First-principles data

Crystal & Space group & measured & Method & Remark & Result \\
\hline
orthorhombic strontium selenite & Pnma, No. 62 & SrSeO3 (P21/m): volume = 15.29 Å³/atom (295 K, diffraction) & GGA-PBE & - & atomic volume 17.3 Å^3/atom \\
orthorhombic Na2AgHgF7 (sodium silver mercury fluoride) & Imma, No. 74 & - & r²SCAN & - & largest site-resolved magnetic moment 0.81 Bohr magnetons; magnetic polarization J 0.00 T; ferromagnetic stabilization energy relative to the lowest competing magnetic order -93 meV per magnetic atom \\
hexagonal lithium iron arsenide & P-62m, No. 189 & - & r²SCAN & - & ferromagnetic stabilization energy relative to the lowest competing magnetic order -223 meV per magnetic atom \\
rhombohedral SrTh2O2N2 & R-3m, No. 166 & - & r2SCAN+rVV10 & - & atomic volume 16.5 Å^3/atom \\
monoclinic NaCoFeO3 (sodium cobalt iron oxide) & Cc, No. 9 & - & r²SCAN & - & atomic volume 12.7 Å^3/atom \\
tetragonal Mn5FeIr4 intermetallic & I4_1md, No. 109 & - & r²SCAN & - & largest site-resolved magnetic moment 3.58 Bohr magnetons; ferromagnetic stabilization energy relative to the lowest competing magnetic order -353.2 meV per magnetic atom \\
B-type samarium oxide & - & formation enthalpy = -3.798 eV/atom (monoclinic, 298 K) & GGA-PBEsol & - & ΔEf -3.47 eV per atom \\
tetragonal CoFe2F6 (cobalt iron fluoride) & P4_2/mnm, No. 136 & - & a study of an altermagnet's splitting in HSE06 (with r2SCAN+U's k-mesh correction) & from a coarse k-mesh & HSE06-calculated average altermagnetic (AM) splitting of opposite-spin bands 0.009 eV \\
tetragonal CaH(NH2) & I4_1md, No. 109 & - & GW (G0W0@r2SCAN) & - & calculated band-gap energy 6.97 eV \\
SrGa2Se4 & I422 & - & HSE & - & calculated direct band gap 2.98 eV \\
tetragonal SrNi2AsP & P4/nmm, No. 129 & - & r²SCAN & - & ρ 5.89 g/cm^3; formation energy ΔEcp relative to the most competing phases 67 meV per atom; energy of cohesion 4.27 eV per atom; density of states at the Fermi level 0.61 per eV per atom \\
GeIrI & Pca21 & - & GGA-PBE & - & ρ 10.05 g/cm^3; energy of cohesion 4.23 eV per atom \\